| Compound | Symmetry | System | Method | Remark | Result | measured |
|---|---|---|---|---|---|---|
| hcp erbium metal | - | - | r2SCAN0 | perhaps far from converged in the k-mesh | elastic constant C33 115 GPa; elastic constant C44 37.4 GPa; elastic constant C66 34.9 GPa | C33 = 85.54 GPa (hexagonal, single crystal, 298 K), C44 = 27.4 GPa (single crystal) |
| K3GdF6 | P2_1/c | - | B3LYP | - | net moment 0.70 μB/atom | - |
| Ba3P3O10Cl | Pca2_1 | - | rev-vdW-DF2 | - | volume 16.6 Å³/atom | volume = 16.64 Å³/atom (293 K, diffraction) |
| tetragonal pentatantalum trisilicide | - | - | HSEsol | - | lattice constant a 6.477 Å; lattice constant c 11.815 Å | a = 6.516 Å (T2, tetragonal) |
| HgCr2S4 | Fd-3m | - | HSE06+D3 | D3 may have made this false; the highest polar mode's | TO phonon at Γ 386 cm⁻¹ | - |
| antifluorite magnesium silicide | - | - | HSE06 | - | volume 21.2 Å³/atom | volume = 21.22 Å³/atom (diffraction) |
| antifluorite lithium telluride | - | - | PET-MAD (a learned potential that was trained on r2SCAN), at its own relaxed structure and not DFT's | - | energy of formation -1.21 eV/atom | formation enthalpy = -85 kcal/mol (298 K) |
| beryllium | P6_3/mmc | - | optB88-vdW | - | bulk modulus 121 GPa | bulk modulus = 114.4 GPa (hcp, 298 K, self-consistent average of single-crystal elastic constants) |
| goslarite (ZnSO4·7H2O) | - | - | r2SCAN+D3 | - | volume 8.6 Å³/atom | - |
| SbF3 | Ama2 | - | LAK | - | calculated least direct gap 5.62 eV | - |
| full-Heusler Ni2VSn | - | - | revPBE+D3 | - | lattice constant a 5.947 Å | a = 6.04 Å (L2_1) |
| spinel zinc gallate | Fd-3m | - | revPBE+D3 | the highest of several | LO phonon at Γ 642 cm⁻¹ | - |
| Hg3Se2Br2 | C2/m | - | LDA | - | volume 27.2 Å³/atom | volume = 28.79 Å³/atom (diffraction) |
| zinc-blende aluminum antimonide | - | - | r2SCAN | - | highest phonon at Γ with LO-TO splitting 334 cm⁻¹; LO phonon at Γ 334 cm⁻¹ | zone-centre LO phonon = 340 cm⁻¹ (single crystal, 300 K, p-type, infrared reflectivity) |
| chromium(III) oxychloride | Pmmn | - | RPBE | it relaxed far from the starting structure | lattice constant a 3.246 Å; lattice constant b 3.923 Å; lattice constant c 9.358 Å | a = 3.179 Å (on the paper's own axes) |
| monoclinic lithium carbonate | - | r²SCAN-relaxed geometry | diffusion Monte Carlo | - | cohesive energy 5.23 eV per atom | - |
| barringerite (diiron phosphide) | - | - | r2SCAN | - | bulk modulus 226 GPa | bulk modulus = 165 GPa (powder) |
| D022 VNi3 | - | - | vdW-DF3-opt2 | - | lattice constant a 3.503 Å; lattice constant c 7.156 Å | a = 3.55 Å (TiAl3 type (DO22)) |
| ZrSeS | P3m1 | structure relaxed with r2SCAN+rVV10 | G₀W₀@r2SCAN, plus r2SCAN's shift by spin-orbit coupling | - | calculated band gap 1.46 eV | ZrSeS (alloy, P-3m1): band gap = 1.32 eV (optical absorption) |
| URu2Si2 | I4/mmm | - | HSE06 | - | net moment 0.53 μB/atom | - |
| BaLa2In2Se7 | Pbam | - | r2SCAN+D4 | - | lattice constant a 12.166 Å; lattice constant b 12.995 Å; lattice constant c 4.211 Å | - |
| skutterudite EuRu4Sb12 | - | - | BLYP | - | longitudinal speed of sound 4.08 km/s; transverse speed of sound 2.26 km/s; Debye temperature 251 K | Debye temperature = 262 K (filled skutterudite, single crystal, calorimetric, fitted together with an Einstein mode) |
| GdCd4O(BO3)3 | Cm | - | PBE+D3 | - | spin moment of Gd 6.78 μB | - |
| KOs2O6 | Fd-3m | - | optB86b-vdW | - | lattice constant a 10.133 Å | a = 10.101 Å (cubic beta-pyrochlore, X-ray diffraction) |
| pyrite-type NiSe2 | Pa-3 | - | BLYP | - | longitudinal speed of sound 3.95 km/s; transverse speed of sound 2.14 km/s; Debye temperature 264 K | Debye temperature = 297 K (calorimetric, near 0 K, from T^3 law) |
| K2ZnSn2Se6 | P4/ncc | - | r2SCAN+rVV10 | - | lattice constant a 8.144 Å; lattice constant c 19.582 Å | a = 8.151, c = 19.57 Å (293 K, diffraction) |
| A15 Ti3Ir | - | - | B3LYP | - | volume 16.0 Å³/atom | volume = 15.71 Å³/atom (diffraction) |
| chalcopyrite AGSe | - | - | HSE06 | - | lattice constant a 6.029 Å; lattice constant c 11.059 Å | a = 5.991, c = 10.885 Å (chalcopyrite, 301 K, X-ray powder diffraction) |
| TmPt3 | Pm-3m | - | PBEsol | - | lattice constant a 4.030 Å | a = 4.042 Å (ordered Cu3Au type) |
| beta-gallium(II) sulfide | - | - | LDA | - | isotropic shear modulus 22.6 GPa; isotropic Young's modulus 56.1 GPa; isotropic Poisson's ratio 0.243; elastic constant C11 123 GPa; elastic constant C12 32.5 GPa; elastic constant C13 10.6 GPa | C11 = 157 GPa (β, single crystal, Brillouin scattering), C12 = 33 GPa, C13 = 14.3 GPa (single crystal) |
| CsTmZnTe3 | Cmcm | - | MS2 | - | lattice constant a 4.344 Å; lattice constant b 17.126 Å; lattice constant c 11.481 Å | a = 4.347, b = 16.712, c = 11.516 Å (153 K, diffraction, on the paper's own axes) |
| 1T-CrTe2 | P-3m1 | - | LDA | - | energy of formation -0.08 eV/atom | - |